Relaxed structures from a DFT study of interstitial Cr in GeSe2 (I-42d)

They can include metastable forms and reference structures, such as a clean host or a free molecule. Learned potentials proposed many of the starting structures, and made any amorphous part.

A periodic cell (1 Cr, 16 Ge and 32 Se atoms, charge -2, net moment 2 μB), relaxed in DD-RSH-CAM with forces of up to 0.10 eV/Å left:
49
Lattice="-11.5864 0 0 0 -11.5864 0 -5.7932 -5.7932 9.6418" pbc="T T T"
Ge -11.607 -5.638 0.487
Cr -1.628 -3.609 0.832
Se -10.242 -10.331 1.129
Se -7.159 -1.457 1.097
Se -4.374 -10.171 1.18
Se -4.426 -4.418 1.216
Se -1.391 -7.513 1.257
Se -7.264 -7.24 1.323
Se -1.648 -1.129 1.36
Se -9.713 -4.868 1.799
Ge -11.118 -3.051 2.267
Ge -11.659 -8.985 2.449
Ge -5.809 -8.747 2.405
Ge -5.734 -2.814 2.389
Se -13.012 -4.257 3.432
Se -10.087 -12.997 3.607
Se -4.246 -13.004 3.561
Se -7.221 -10.184 3.613
Se -10.248 -7.53 3.62
Se -4.337 -7.353 3.614
Se -7.086 -4.169 3.725
Se -13.098 -10.318 3.782
Ge -8.724 -8.809 4.84
Ge -2.877 -2.921 4.773
Ge -8.592 -14.288 4.9
Ge -14.485 -8.763 4.854
Se -7.37 -7.017 5.62
Se -10.109 -4.216 5.931
Se -10.069 -10.302 6.006
Se -4.325 -4.346 5.988
Se -13.143 -13.122 6.146
Se -4.348 -10.169 6.057
Se -13.118 -7.253 6.052
Se -7.218 -12.965 6.212
Ge -8.716 -5.734 7.074
Ge -14.609 -11.651 7.331
Ge -14.564 -5.829 7.27
Ge -8.539 -11.35 7.559
Se -7.211 -9.335 8.063
Se -7.221 -15.928 8.233
Se -16.134 -7.308 8.311
Se -10.131 -7.187 8.295
Se -13.064 -15.94 8.399
Se -10.267 -13.062 8.391
Se -13.08 -10.225 8.439
Se -16.18 -12.868 8.557
Ge -5.976 -5.867 9.549
Ge -11.561 -5.771 9.53
Ge -11.653 -11.702 9.607

A periodic cell (1 Cr, 16 Ge and 32 Se atoms, charge -1, net moment 1 μB), relaxed in DD-RSH-CAM:
49
Lattice="-11.5864 0 0 0 -11.5864 0 -5.7932 -5.7932 9.6418" pbc="T T T"
Ge -5.977 -11.503 0.238
Ge -11.559 -11.361 0.571
Se -4.011 -4.506 0.688
Se -1.847 -1.931 0.873
Se -9.813 -9.587 1.124
Se -10.157 -4.361 1.228
Se -7.163 -7.156 1.293
Se -1.302 -7.138 1.289
Se -7.274 -1.5 1.317
Se -4.451 -10.194 1.454
Ge -11.883 -3.095 2.224
Ge -5.68 -3.027 2.332
Ge -5.811 -8.605 2.549
Ge -11.337 -8.521 2.464
Se -10.423 -13.145 3.336
Se -12.843 -10.016 3.55
Se -7.385 -4.389 3.45
Se -4.266 -7.205 3.645
Se -4.419 -13.096 3.715
Se -13.115 -4.459 3.711
Se -7.218 -9.978 3.872
Se -10.133 -7.084 3.929
Ge -8.845 -2.924 4.535
Ge -14.333 -8.633 4.788
Ge -2.943 -2.934 4.833
Ge -8.718 -8.588 5.039
Se -7.446 -12.955 5.566
Se -13.043 -13.05 5.931
Se -4.188 -10.101 5.914
Se -10.127 -4.342 5.963
Se -13.069 -7.199 6.135
Se -4.336 -4.328 6.129
Se -9.963 -9.982 6.532
Se -7.388 -7.391 6.653
Ge -14.427 -11.594 7.153
Ge -8.698 -12.016 7.362
Ge -14.568 -5.8 7.388
Ge -8.629 -5.434 7.4
Se -6.785 -10.413 7.994
Se -10.498 -13.48 8.223
Se -15.849 -13.065 8.319
Se -10.319 -6.887 8.343
Se -13.038 -15.905 8.477
Se -13.004 -10.261 8.466
Cr -8.679 -8.875 8.539
Se -7.188 -15.714 8.586
Se -16.013 -7.033 8.694
Ge -11.481 -11.789 9.473
Ge -17.209 -11.662 9.629

A periodic cell (1 Cr, 16 Ge and 32 Se atoms, charge -1, net moment 3 μB), relaxed in DD-RSH-CAM with forces of up to 0.13 eV/Å left:
49
Lattice="-11.5864 0 0 0 -11.5864 0 -5.7932 -5.7932 9.6418" pbc="T T T"
Ge -5.896 -11.492 0.12
Ge -11.59 -11.362 0.585
Se -1.847 -1.937 1.033
Se -9.823 -9.596 1.124
Se -4.362 -4.481 1.095
Se -7.243 -1.544 1.127
Se -1.295 -7.145 1.242
Se -7.331 -7.295 1.317
Se -10.141 -4.382 1.261
Se -4.459 -10.198 1.436
Ge -11.845 -3.102 2.28
Ge -5.77 -2.969 2.308
Ge -5.85 -8.639 2.55
Ge -11.343 -8.515 2.455
Se -10.353 -13.131 3.341
Se -7.299 -4.372 3.421
Se -12.846 -10.047 3.494
Se -4.406 -13.19 3.632
Se -4.26 -7.235 3.582
Se -13.043 -4.508 3.772
Se -7.237 -10.006 3.892
Se -10.173 -7.09 3.943
Ge -8.781 -2.87 4.547
Ge -14.346 -8.677 4.737
Ge -2.927 -3.012 4.83
Ge -8.674 -8.529 5.043
Se -7.405 -12.954 5.667
Se -4.214 -10.145 5.847
Se -13.062 -13.05 5.869
Se -10.06 -4.29 5.932
Se -13.104 -7.254 6.125
Se -4.349 -4.351 6.131
Se -7.212 -7.17 6.314
Se -9.923 -9.915 6.55
Ge -14.45 -11.613 7.117
Ge -8.535 -5.454 7.305
Ge -8.682 -11.914 7.406
Ge -14.589 -5.846 7.386
Se -6.722 -10.369 8.007
Se -10.251 -6.878 8.255
Se -13.044 -15.919 8.42
Se -10.508 -13.338 8.381
Se -15.792 -13.09 8.352
Se -13.062 -10.246 8.441
Se -7.195 -15.718 8.599
Cr -8.659 -8.891 8.683
Se -16.024 -7.054 8.722
Ge -11.689 -11.769 9.625
Ge -17.182 -11.662 9.613

A periodic cell (1 Cr, 16 Ge and 32 Se atoms, charge -1, net moment 5 μB), relaxed in DD-RSH-CAM with forces of up to 0.21 eV/Å left:
49
Lattice="-11.5864 0 0 0 -11.5864 0 -5.7932 -5.7932 9.6418" pbc="T T T"
Ge -5.883 -11.467 0.133
Ge -5.828 -6.025 0.061
Ge -11.586 -11.342 0.597
Se -1.847 -1.926 0.971
Se -4.349 -4.453 1.129
Se -10.232 -4.374 1.059
Se -7.211 -1.537 1.129
Se -9.815 -9.608 1.198
Se -7.338 -7.346 1.309
Se -1.331 -7.208 1.297
Se -4.465 -10.211 1.505
Ge -11.864 -3.107 2.216
Ge -5.744 -2.947 2.335
Ge -11.339 -8.508 2.512
Ge -5.868 -8.65 2.595
Se -10.328 -13.171 3.27
Se -7.308 -4.421 3.302
Se -12.837 -10.029 3.591
Se -4.28 -7.244 3.638
Se -4.339 -13.181 3.654
Se -13.011 -4.515 3.741
Se -10.179 -6.988 3.898
Se -7.284 -9.944 3.964
Ge -8.748 -2.934 4.457
Ge -14.375 -8.68 4.808
Ge -14.457 -3.024 4.837
Ge -8.688 -8.388 5.055
Se -7.272 -13.066 5.498
Se -13.026 -13.065 5.924
Se -4.233 -10.154 5.944
Se -10.042 -4.231 5.946
Se -13.088 -7.253 6.147
Se -4.321 -4.354 6.114
Se -7.176 -7.079 6.301
Se -10.033 -9.722 6.494
Ge -8.873 -11.978 6.977
Ge -14.441 -11.641 7.158
Ge -8.504 -5.394 7.309
Ge -14.557 -5.82 7.39
Se -7.058 -10.62 7.975
Se -15.834 -13.13 8.33
Se -10.231 -6.818 8.258
Se -13.033 -15.894 8.437
Se -12.975 -10.322 8.45
Se -7.177 -15.668 8.624
Se -10.134 -13.298 8.746
Cr -8.803 -8.93 8.703
Se -16.005 -7.005 8.726
Ge -17.3 -11.755 9.564

A periodic cell (1 Cr, 16 Ge and 32 Se atoms, charge +4, net moment 2 μB), relaxed in DD-RSH-CAM:
49
Lattice="-11.5864 0 0 0 -11.5864 0 -5.7932 -5.7932 9.6418" pbc="T T T"
Ge -5.997 -11.348 0.057
Ge -11.366 -6.008 0.289
Se -4.2 -4.214 0.873
Se -1.672 -1.717 0.903
Se -7.22 -1.449 1.115
Se -10.404 -10.356 1.348
Se -4.436 -10.118 1.282
Se -7.146 -7.124 1.259
Se -1.386 -7.268 1.417
Se -9.899 -4.514 1.373
Ge -5.58 -2.723 2.191
Ge -5.831 -8.639 2.498
Ge -11.637 -8.794 2.626
Ge -11.108 -3.664 3.164
Se -3.941 -12.982 3.297
Se -6.964 -4.162 3.45
Se -10.184 -13.113 3.491
Se -13.209 -4.521 3.533
Se -7.286 -10.112 3.678
Se -13.078 -10.157 3.847
Se -10.153 -7.345 3.81
Se -4.435 -7.271 3.781
Ge -8.379 -14.229 4.572
Ge -14.41 -2.913 4.821
Ge -8.674 -8.732 4.954
Ge -3.019 -8.737 4.967
Se -9.927 -4.098 5.637
Se -7.033 -12.913 5.927
Se -12.997 -13.077 6.032
Se -4.396 -10.332 6.038
Se -4.397 -4.245 5.958
Se -13.244 -7.288 6.221
Se -9.937 -9.992 6.588
Se -7.372 -7.458 6.556
Ge -8.726 -5.559 7.111
Ge -14.501 -11.709 7.249
Ge -8.523 -11.78 7.332
Ge -14.642 -5.701 7.276
Se -10.486 -6.838 8.077
Se -13.212 -15.788 8.441
Se -7.352 -15.736 8.366
Se -6.917 -10.392 8.432
Se -13.038 -10.249 8.398
Se -15.903 -13.171 8.506
Se -9.974 -13.163 8.54
Se -16.106 -7.111 8.501
Cr -8.745 -8.615 8.598
Ge -11.52 -11.651 9.526
Ge -6.109 -17.325 9.607

A periodic cell (16 Ge and 32 Se atoms), relaxed in HSE06 with forces of up to 0.12 eV/Å left:
48
Lattice="-11.5864 0 0 0 -11.5864 0 -5.7932 -5.7932 9.6418" pbc="T T T"
Ge -11.574 -11.549 0.004
Se -10.158 -10.118 1.225
Se -4.399 -10.124 1.216
Se -7.231 -7.222 1.198
Se -1.409 -7.222 1.201
Se -10.159 -4.326 1.194
Se -4.4 -4.331 1.192
Se -7.242 -1.432 1.189
Se -1.408 -1.423 1.204
Ge -11.577 -8.663 2.42
Ge -5.808 -8.659 2.415
Ge -11.577 -2.879 2.407
Ge -5.816 -2.877 2.398
Se -10.133 -13.039 3.616
Se -4.348 -13.048 3.587
Se -13.033 -10.085 3.617
Se -7.246 -10.076 3.635
Se -10.141 -7.236 3.636
Se -4.349 -7.233 3.602
Se -13.039 -4.298 3.599
Se -7.246 -4.304 3.619
Ge -8.694 -14.467 4.824
Ge -2.903 -14.461 4.802
Ge -8.698 -8.658 4.843
Ge -2.906 -8.662 4.809
Se -13.068 -13.013 6.005
Se -7.27 -13.019 6.027
Se -10.122 -10.12 6.032
Se -4.331 -10.113 6.012
Se -13.073 -7.221 6.023
Se -10.118 -4.326 6.029
Se -4.329 -4.326 6
Se -7.277 -7.22 6.059
Ge -14.495 -11.569 7.21
Ge -8.692 -11.565 7.231
Ge -14.488 -5.757 7.216
Ge -8.701 -5.761 7.253
Se -13.041 -15.926 8.428
Se -15.932 -12.991 8.427
Se -10.139 -12.99 8.434
Se -13.037 -10.152 8.411
Se -7.243 -10.139 8.433
Se -15.938 -7.175 8.42
Se -7.26 -15.931 8.474
Se -10.143 -7.196 8.452
Ge -11.608 -17.359 9.639
Ge -11.599 -11.573 9.63
Ge -5.79 -11.564 9.629

A periodic cell (16 Ge and 32 Se atoms), relaxed in DD-RSH-CAM with forces of up to 0.19 eV/Å left:
48
Lattice="-11.5864 0 0 0 -11.5864 0 -5.7932 -5.7932 9.6418" pbc="T T T"
Ge -11.56 -11.538 0.003
Se -10.129 -10.105 1.218
Se -4.375 -10.111 1.213
Se -7.195 -7.206 1.185
Se -1.383 -7.217 1.193
Se -10.142 -4.311 1.181
Se -4.376 -4.325 1.173
Se -7.206 -1.423 1.184
Se -1.39 -1.422 1.192
Ge -11.558 -8.655 2.419
Ge -5.781 -8.642 2.41
Ge -11.565 -2.878 2.4
Ge -5.79 -2.875 2.385
Se -10.115 -13.049 3.606
Se -4.331 -13.043 3.579
Se -13.014 -10.071 3.62
Se -7.221 -10.059 3.624
Se -10.118 -7.225 3.619
Se -4.319 -7.224 3.596
Se -13.013 -4.294 3.606
Se -7.219 -4.301 3.607
Ge -8.659 -14.459 4.808
Ge -2.884 -14.456 4.793
Ge -14.468 -8.647 4.812
Ge -8.671 -8.641 4.829
Se -13.048 -13.007 5.992
Se -7.247 -13.007 6.013
Se -10.088 -10.111 6.014
Se -4.304 -10.103 6.004
Se -13.053 -7.209 6.03
Se -10.073 -4.319 6.019
Se -4.303 -4.317 6.001
Se -7.251 -7.21 6.051
Ge -14.469 -11.56 7.198
Ge -8.667 -11.56 7.22
Ge -14.469 -5.747 7.223
Ge -8.663 -5.75 7.252
Se -13.016 -15.911 8.42
Se -15.901 -12.983 8.419
Se -10.113 -12.983 8.424
Se -13.014 -10.144 8.396
Se -7.22 -10.135 8.423
Se -15.912 -7.161 8.438
Se -10.114 -7.171 8.449
Se -7.219 -15.912 8.451
Ge -11.583 -17.341 9.633
Ge -17.355 -11.556 9.621
Ge -11.569 -11.558 9.612

A periodic cell (1 Cr, 16 Ge and 32 Se atoms, charge -2, net moment 4 μB), relaxed in HSE06:
49
Lattice="-11.5864 0 0 0 -11.5864 0 -5.7932 -5.7932 9.6418" pbc="T T T"
Ge -5.809 -5.8 0.056
Ge -11.417 -5.554 0.548
Cr -1.672 -3.72 0.88
Se -10.348 -10.371 1.153
Se -4.377 -10.176 1.181
Se -1.349 -7.362 1.232
Se -7.225 -7.284 1.225
Se -7.139 -1.491 1.178
Se -1.919 -1.153 1.163
Se -4.373 -4.422 1.388
Se -9.571 -4.899 1.931
Ge -10.826 -2.866 1.854
Ge -11.741 -8.955 2.41
Ge -5.815 -8.757 2.409
Ge -5.693 -2.784 2.511
Se -12.817 -4.123 3.396
Se -9.895 -12.963 3.546
Se -7.282 -10.204 3.555
Se -10.323 -7.521 3.609
Se -4.391 -7.344 3.649
Se -4.211 -12.968 3.667
Se -13.221 -10.306 3.681
Se -7.007 -4.165 3.872
Ge -14.332 -2.929 4.733
Ge -8.781 -8.818 4.769
Ge -8.614 -14.316 4.901
Ge -2.955 -8.774 4.868
Se -7.418 -7.123 5.713
Se -10.236 -10.306 5.846
Se -10.158 -4.23 5.903
Se -13.13 -7.279 6.045
Se -4.261 -4.304 5.984
Se -13.045 -13.087 6.132
Se -4.346 -10.179 6.149
Se -7.259 -12.964 6.289
Ge -8.782 -5.739 7.067
Ge -14.584 -5.85 7.245
Ge -14.526 -11.67 7.341
Ge -8.741 -11.412 7.305
Se -7.208 -15.954 8.144
Se -7.543 -9.612 8.082
Se -10.247 -7.196 8.223
Se -13 -10.192 8.427
Se -16.058 -7.291 8.437
Se -13.157 -16.008 8.484
Se -16.078 -12.86 8.603
Se -10.039 -12.935 8.582
Ge -6.093 -5.907 9.559
Ge -11.582 -5.798 9.567

A periodic cell (1 Cr, 16 Ge and 32 Se atoms, charge -3, net moment 3 μB), relaxed in HSE06:
49
Lattice="-11.5864 0 0 0 -11.5864 0 -5.7932 -5.7932 9.6418" pbc="T T T"
Ge -5.841 -6.198 0.129
Ge -11.212 -5.701 0.072
Se -4.248 -3.971 0.71
Se -10.268 -10.111 1.103
Se -1.272 -7.119 1.103
Se -7.177 -1.428 1.113
Cr -1.856 -3.384 1.212
Se -7.506 -7.558 1.304
Se -4.445 -10.187 1.389
Se -1.838 -0.86 1.373
Se -9.628 -4.838 1.6
Ge -11.172 -3.133 2.11
Ge -5.604 -2.812 2.233
Ge -11.62 -8.671 2.391
Ge -5.978 -8.787 2.537
Se -10.069 -13.115 3.448
Se -13.108 -4.394 3.55
Se -7 -4.24 3.493
Se -13.177 -10.005 3.562
Se -4.495 -7.25 3.614
Se -4.323 -13.03 3.651
Se -10.18 -7.416 3.777
Se -7.247 -10.25 3.874
Ge -8.515 -14.378 4.71
Ge -2.964 -8.586 4.837
Ge -2.885 -2.959 4.776
Ge -8.842 -8.913 5.024
Se -10.01 -4.358 5.674
Se -13.019 -13.055 5.874
Se -4.284 -10.203 5.942
Se -7.348 -13 6.143
Se -7.371 -7.346 6.068
Se -13.163 -7.211 6.146
Se -4.351 -4.284 6.099
Se -10.226 -10.338 6.185
Ge -8.697 -5.685 7.104
Ge -14.393 -11.625 7.157
Ge -14.59 -5.762 7.37
Ge -8.816 -11.746 7.765
Se -7.196 -15.836 8.19
Se -10.576 -13.447 8.235
Se -15.904 -13.034 8.287
Se -10.221 -7.039 8.272
Se -13.044 -15.85 8.375
Se -12.991 -10.368 8.503
Se -16.105 -7.231 8.508
Se -6.584 -9.787 8.65
Ge -11.609 -17.261 9.61
Ge -6.046 -17.333 9.638

A periodic cell (1 Cr, 16 Ge and 32 Se atoms, charge -3, net moment 5 μB), relaxed in DD-RSH-CAM:
49
Lattice="-11.5864 0 0 0 -11.5864 0 -5.7932 -5.7932 9.6418" pbc="T T T"
Ge -5.932 -6.185 0.133
Ge -11.161 -5.713 0.096
Se -4.266 -4.025 0.733
Se -10.256 -10.109 1.11
Se -1.243 -7.116 1.105
Se -7.172 -1.451 1.096
Cr -1.845 -3.401 1.206
Se -7.55 -7.604 1.292
Se -4.471 -10.195 1.373
Se -1.834 -0.833 1.352
Se -9.595 -4.856 1.644
Ge -11.108 -3.108 2.114
Ge -5.605 -2.826 2.232
Ge -11.615 -8.678 2.399
Ge -6 -8.797 2.521
Se -10.026 -13.098 3.479
Se -6.982 -4.217 3.539
Se -4.303 -13.038 3.617
Se -13.186 -10 3.558
Se -4.515 -7.247 3.579
Se -13.059 -4.38 3.588
Se -10.2 -7.423 3.802
Se -7.272 -10.256 3.857
Ge -8.494 -14.349 4.759
Ge -2.992 -8.586 4.808
Ge -2.877 -2.958 4.766
Ge -8.847 -8.92 5.024
Se -9.981 -4.353 5.694
Se -13.033 -13.034 5.853
Se -4.308 -10.203 5.905
Se -7.373 -7.371 6.081
Se -13.19 -7.216 6.117
Se -4.355 -4.269 6.083
Se -7.359 -12.977 6.218
Se -10.238 -10.351 6.165
Ge -14.418 -11.612 7.127
Ge -8.688 -5.7 7.114
Ge -14.596 -5.754 7.338
Ge -8.857 -11.702 7.802
Se -7.181 -15.845 8.176
Se -10.602 -13.408 8.268
Se -15.878 -13.037 8.294
Se -10.223 -7.056 8.261
Se -13.047 -15.871 8.36
Se -13.035 -10.344 8.472
Se -16.085 -7.209 8.51
Se -6.513 -9.815 8.643
Ge -11.615 -17.281 9.591
Ge -6.032 -17.318 9.636
